Simulation summary

CsGaSiSe4 (I-4) by r2SCAN+rVV10 -> calculated density 4.22 g/cm^3, atomization energy per atom 3.69 eV/atom
NiSn2Yb2Zn (Pmc21), (011) slab by r²SCAN -> meta-GGA (r2SCAN) adsorption energy for *H -0.78 eV, r²SCAN adsorption energy of NH2 -1.19 eV, r2SCAN adsorption energy of H relative to that of NH2 0.41 eV
F8TaTl (C2/m), (001) slab by r2SCAN+rVV10 -> ionization energy (IE) calculated with a semilocal XC functional 10.54 eV, semilocal EA 7.39 eV
AsGa (P42/mnm) by the study of doping limits (r2SCAN, against HSE06's band edges) -> Fermi-level limit for hole doping, measured upward from the top of the valence band -0.72 eV, n-type doping limit (E_CBM − EF) -0.31 eV
monoclinic CaO6Sr2W by HSE06 -> calculated Eg (direct) 4.70 eV, calculated band gap with SOC 4.61 eV [measured: band gap = 3.6 eV (powder, diffuse reflectance)]
F4InO2Sb (P2/c), (010) slab by HSE06, as a correction to r2SCAN+rVV10 (remark: from the mean of two faces 2.2 eV apart) -> ionization potential from the HSE06 hybrid functional 9.16 eV, electron affinity χ of the lowest-energy surface calculated with HSE06 5.83 eV
Au15Cu2In2Nb (C2/m), (32-1) slab by r²SCAN -> surface energy γ 0.95 J/m²
Mo13PdS26 (R3) by HSE06+D3 -> calculated density 5.28 g/cm^3, ΔE vs. competing phases 37 meV/atom
As2CdLi2Sr (P-3m1) by G0W0 from r2SCAN (with r2SCAN's spin-orbit coupling added) -> calculated smallest direct gap from G0W0 with spin-orbit coupling 1.37 eV
CsCu2I4OY (C2/m) by r²SCAN -> formation energy per atom -1.49 eV/atom
Al19Cu6Se32 (P-42m), (001) slab by r²SCAN -> surface energy γ 0.36 J/m²
Ni7Ge (Fm-3m) by r²SCAN -> largest local moment 0.88 μB, μ_0M_s 0.51 T, Fermi-level spin polarization magnitude 68 %, energy of the lowest non-ferromagnetic order relative to the ferromagnetic state 33 meV per magnetic atom
C2NbW (P63/mmc) by r²SCAN -> volume 10.7 Å^3/atom
RbBiTe2 (R-3m) by r²SCAN -> calculated density 5.82 g/cm^3, ΔE vs. competing phases -30 meV/atom, atomization energy per atom 2.62 eV/atom
I4MgSn (P-3m1) by r²SCAN -> calculated density 4.55 g/cm^3, ΔE vs. competing phases 16 meV/atom, atomization energy per atom 2.53 eV/atom
Co10GeB3 (Fm-3m), double counting: fixed, kelvin: 600 by r2SCAN+DMFT at 600 K with a fixed double counting -> relative DMFT spectral weight of the magnetic ions at the poorer gap edge (taken as 0 for no gap or a gap set by a wide band) 0.00 %
B7BiO12 (P1) by HSE06 -> calculated Eg (direct) 6.45 eV
Cd6Sb2Te4Zn (C2/c) by G0W0 from r2SCAN (with r2SCAN's spin-orbit coupling added) -> calculated smallest direct gap from G0W0 with spin-orbit coupling 0.80 eV, calculated G0W0+SOC direct–fundamental gap difference 0.00 eV
CdGa4 (I4/m) by r2SCAN+rVV10 -> calculated density 7.04 g/cm^3, ΔE vs. competing phases 134 meV/atom, atomization energy per atom 2.56 eV/atom, electronic density of states at the Fermi level N(EF) 0.32 per eV per atom
CoSbSc (F-43m) by r²SCAN -> largest local moment 0.92 μB, μ_0M_s 0.00 T, Fermi-level spin polarization magnitude 0.00 %, energy of the lowest non-ferromagnetic order relative to the ferromagnetic state -8.9 meV per magnetic atom
spinel CdSe4Y2 by r2SCAN+rVV10 -> B0 60 GPa
RbNaHo2O4 (P-6m2) by PBEsol (remark: 4f levels left out) -> calculated energy band gap 3.79 eV
AuTiW2 (P4/nmm), (001) slab, sites: 1 by RPA, on RPBE's structures -> adsorption energy ΔE_ads of H at the random-phase approximation (RPA) level -0.03 eV
Zn6GaZrTiO4N5 (Cc) by HSE06 -> formation energy per atom -1.14 eV/atom